Computed values

titanium sesquisulfide [R-3], +3% uniaxial strain parallel to [11-20] | WC | density of states within about 0.2 eV of the Fermi energy: 0.665 states/eV per atom
CuSnTe3Tl [P2_1/m] | PBEsol | calculated density: 7.373 g/cm3 | average nearest-neighbor distance ⟨dNN⟩: 2.848 Å | unit-cell edge length a: 8.723 Å | cell length b: 4.471 Å | c lattice constant: 8.939 Å | angle between the a and c axes of the conventional cell: 96.26 °
ZrTaNb6 [Amm2] | HSEsol | atomic volume: 18.0 Å^3/atom
BaCaFeN2 [C2/m] | BEEF-vdW | net magnetic moment μ: 0.40 μB/atom
ordered Hg0.6Mg0.4Te [R-3m] | HSE06 (remark: doubtful: the k-mesh, or the interpolation on it, may be too coarse) | density of states within about 0.2 eV of the Fermi energy: 0.329 states/eV per atom
Ag5Lu4Zr [P4/mmm] | LDA | density of states within about 0.2 eV of the Fermi energy: 0.778 states/eV per atom
GeSn3O8 [P2/m] | LDA | direction-averaged hole mass mh (harmonic mean): 1.437 mₑ
CrMnPt6 [P4/mmm] | WC (remark: doubtful: it includes the strain energy of another functional's geometry) | formation energy per atom: -0.30 eV atom⁻¹
magnesium metaborate [I4/m] | r2SCAN | formation energy per atom: -2.58 eV atom⁻¹
CGePb [I-4m2] | r2SCAN | density of states within about 0.2 eV of the Fermi energy: 0.538 states/eV per atom
β-acetonitrile (C2H3N) [Cmc21], at 2 GPa | TASK (remark: doubtful) | direction-averaged hole mass mh (harmonic mean): 1.697 mₑ
B3BaCa3LiN6 [R-3m], at the lattice parameters of LiBaSr3B3N6 | HSE06+BSE | lowest direct exciton binding energy: 0.548 eV | BSE refractive index at 589 nm: 2.155
Al6CuRu2 [C2/m], under 10 GPa | AM05 | density of states within about 0.2 eV of the Fermi energy: 0.196 states/eV per atom
LaY2RhPd2In3 [Amm2] | WC | reflectance at 589 nm: 49.46 % | 589 nm refractive index: 2.941 | extinction coefficient at 589 nm: 2.783 | 193 nm refractive index: 1.235 | extinction coefficient at 193 nm: 1.773
YMnNiP2 [I-4m2] | MACE-MPA-0 (machine-learned potential) | softest optical mode frequency at q = 0 (negative if unstable): 125.9 cm-1
C3H3N7S3 [P-1] | r2SCAN+rVV10 | atomic volume: 13.3 Å^3/atom
lead metatantalate [P-31m] | MACE-MPA-0 (machine-learned potential) | Hill shear modulus: 44.78 GPa | VRH-averaged elastic modulus E: 117.7 GPa | c11: 222.8 GPa | c12: 118.8 GPa | c13: 55.08 GPa | c33: 121.1 GPa
Hf3S4Se4V [P-3m1] | r2SCAN+D3(BJ) | net magnetic moment μ: 0.09 μB/atom
InRuScZr [P4mm] | PET-MAD-S 1.6 (machine-learned potential) | c44: 41.54 GPa | Poisson's ratio νH in the Hill approximation: 0.297 | longitudinal sound velocity vl (polycrystalline): 4.215 km/s | transverse wave speed cT in a polycrystalline solid: 2.266 km/s | θD from elastic constants: 278.0 K
K3AsS4 [I-43m] | PBEsol | calculated VBM–CBM gap: 1.94 eV
lead polonide [F-43m] | PBEsol | atomic volume: 49.4 Å^3/atom; vs experiment: PbPo (Fm-3m): volume 35.77 Å³/atom (diffraction)
ordered CsSrAs0.5Sb0.5 [P4mm] | r2SCAN | CBM effective mass: 0.25 mₑ
Co3GeHf2 [P6_3/mmc] | BEEF-vdW | density of states within about 0.4 eV of the Fermi energy: 0.879 states/eV per atom
C2N3SiTi4 [R3m] | r2SCAN | atomic volume: 9.5 Å^3/atom
Co4Cu3 [I4/mmm], at the lattice parameters of Co4Pt3 | MACE-MPA-0 (machine-learned potential) | c44: 66.72 GPa | Poisson's ratio νH in the Hill approximation: 0.250 | longitudinal sound velocity vl (polycrystalline): 4.188 km/s | transverse wave speed cT in a polycrystalline solid: 2.419 km/s | θD from elastic constants: 338.2 K
Al3CoCu2LiScTa [Pm], (001) in-plane biaxial strain of +1.6% | r2SCAN | calculated VBM–CBM gap: 0.00 eV
K2O6TaZr [Fm-3m] | LDA | density of states within about 0.2 eV of the Fermi energy: 0.500 states/eV per atom
Co2Ga2Yb [I4/mmm], (001) in-plane biaxial strain of -1% | r2SCAN | strain-induced change in total energy: 1.181 meV per atom | ⟨σ∥⟩ (tension positive): -1.127 GPa
AlFeH6Na [P312], (0001) in-plane biaxial strain of +0.75% | PBEsol | atomic volume: 9.0 Å^3/atom
Al5CoRh4 [P4/mmm] | SevenNet-0 (machine-learned potential) | bulk modulus B0: 188 GPa
Bi2O6Sr [P-31m] | evGW0@PBEsol | E_onset (α = 10 μm⁻¹): 3.666 eV | reflectance at 589 nm: 11.92 % | 589 nm refractive index: 2.054 | extinction coefficient at 589 nm: 0.000 | 193 nm refractive index: 2.065 | extinction coefficient at 193 nm: 0.562
CuDy2Ga [P4/mmm], -0.75% uniaxial strain parallel to [001] | HSE06 (remark: not the ground state) | net magnetic moment μ: 2.62 μB/atom